Calculated properties

Q: What does r2SCAN give for the 6H-BaRuO3(10-10) surface?
A: The adsorption energy of H by r2SCAN is -1.025 eV, the adsorption energy of CO by r2SCAN is -2.02 eV and the adsorption energy of H less that of CO by r2SCAN is 1.00 eV.

Q: What does RPBE give for the Ca3UO6(01-12) surface (space group R-3)?
A: The adsorption energy of H by RPBE is -0.35 eV.

Task: estimate the TASK result for ScAlCO (space group P63mc).
Answer: calculated band gap 1.92 eV

Q: What does r2SCAN give for LaGaTe2 (space group R-3m)?
A: The density is 5.54 g/cm³, the energy above competing phases is 143 meV/atom and the cohesive energy is 3.97 eV/atom.

Q: What does r2SCAN+U give for Mg2Ni2Ta2O9 (space group P-3c1)?
A: The bulk modulus is 179 GPa.

Task: estimate the r2SCAN+rVV10 result for α-MoSi2 (space group I4/mmm).
Answer: shear modulus 199 GPa and Young's modulus 460 GPa
As measured, it has a shear modulus of 191 GPa and a Young's modulus of 420 GPa.

Task: estimate the r2SCAN result for the RhPt3Si8(1 1 1) surface (space group Pm-3m).
Answer: work function 4.68 eV

Task: estimate the r2SCAN result for PrIrSb (space group Pnma).
Answer: energy of formation -0.95 eV per atom

Task: estimate the G₀W₀@r2SCAN (with r2SCAN's spin-orbit coupling added) result for ScInS3 (space group Cmc21).
Answer: calculated least direct gap by G0W0 with spin-orbit coupling 3.41 eV and calculated excess of the least direct gap over the band gap by G0W0 with spin-orbit coupling 0.10 eV

Task: estimate the the study of doping limits (r2SCAN+rVV10, against HSE06's band edges) result for Sb3AsTe6 (space group P21/m).
Answer: p-type doping limit above the valence-band top -0.11 eV

Q: What does derived from HSE06, and from the study of self-trapping (r2SCAN+rVV10, with the carrier's self-interaction removed), with any spin-orbit correction give for Se2O5 (space group P21/c)?
A: The calculated band gap, with any spin-orbit shift, less the depth of the self-trapped hole's level is 2.53 eV.

Task: estimate the r2SCAN result for the CaYMg6(1 1 3) surface (space group P4/mmm).
Answer: work function 3.42 eV

Q: What does r2SCAN give for the neutral V(Se) defect in CuPdSe2 (space group Pmna)?
A: The change of the net moment by a vacancy is 0.00 μB.

Task: estimate the HSE06 (on a learned potential's structures, which DFT didn't relax again where its forces were small, with any size correction from that potential's own relaxations, and in HSE06's lattice) result for Ba3Nb4O12 (space group Im-3m).
Answer: migration barrier for interstitial Cu along the easiest path, by HSE06 4.182 eV

Q: What does r2SCAN+rVV10 give for the SrPt2As2(3 0 -2) surface (space group P21/c)?
A: The surface energy is 0.90 J/m².

Q: What does HSE06 with spin-orbit coupling give for SrAs2 (space group P21/m)?
A: The band gap by HSE06 with spin-orbit coupling is 0.00 eV and the inversion energy by HSE06 (negative if inverted) is -0.15 eV.

Q: What does r2SCAN give for Pd3Cu (space group I4/mmm)?
A: The calculated band gap is 0.00 eV.

Q: What does r2SCAN give for double perovskite Sr2CoTeO6?
A: The largest atomic moment is 2.54 μB, the magnetisation is 0.00 T and the lead of parallel spins over the best other order is -26 meV per magnetic atom.
Experiment gives it an ordered moment of 2.25 μB (for Co, 4 K, neutron powder diffraction).

Task: estimate the r2SCAN+rVV10 result for the neutral V(Zn) defect in ZnBeO2 (space group I-42d) (Zn-rich conditions).
Answer: defect formation energy 6.15 eV

Q: What does r2SCAN give for Zn2ScSbO6 (space group R3)?
A: The shear modulus is 48 GPa and the Young's modulus is 132 GPa.

Task: estimate the RPBE result for the (102) surface of UCoAs2 (space group P4/nmm).
Answer: adsorption energy of C by RPBE 2.399 eV, adsorption energy of CH3 by RPBE 0.33 eV and adsorption energy of C less that of CH3 by RPBE 2.07 eV

Q: What does r2SCAN, by a search for non-collinear orders give for Mn4FeGa (space group C2/m)?
A: The net moment with spins free to turn is 0.00 μB per formula unit.

Task: estimate the r2SCAN result for HfTaN (space group P4/nmm).
Answer: elongation of the equilibrium shape 1, flatness of the equilibrium shape 1.06, share of the equilibrium shape on its main form of face 43.3 %, mean surface energy of the equilibrium shape 2.12 J/m², formation energy of a 5 nm particle -0.978 eV per atom and sphericity of the equilibrium shape 0.87

Q: What does r2SCAN give for the chalcopyrite LiInSe2(1 1 0) surface (remark: on (110), nearest to In and Se)?
A: The energy of CH4's fragments side by side in r2SCAN is 0.48 eV.

Q: What does r2SCAN give for ScHf3N (space group Pmn21)?
A: The density is 10.57 g/cm³, the energy above competing phases is 73 meV/atom, the cohesive energy is 6.39 eV/atom and the states at Fermi level is 0.68 per eV per atom.

Task: estimate the r2SCAN result for MnCo5Ga4 (space group P4/mmm).
Answer: net moment 0.48 μB per atom

Task: estimate the HSE06 result for M'-LuTaO4 (space group P2/c).
Answer: calculated band gap 5.75 eV

Q: What does RPBE give for Sc2ZrN3 (space group Immm) (compare: elements)?
A: The volume in RPBE is 11.90 Å³ per atom and the formation energy in RPBE is -1.706 eV per atom.

Task: estimate the r2SCAN+rVV10 result for La3PtCl3 (space group I4132).
Answer: calculated band gap 0.00 eV

Task: estimate the a fit to the RPA's screening (on r2SCAN's bands) result for alpha-Bi2O3 (space group P21/c).
Answer: inverse range of the screening 1.29 Å⁻¹

Task: estimate the r2SCAN result for BaNi2Sn2 (space group C2/m).
Answer: net moment 0.00 μB per atom

Task: estimate the r2SCAN+rVV10 result for RbCuTe3 (space group P-1).
Answer: shear modulus 11 GPa and Young's modulus 29 GPa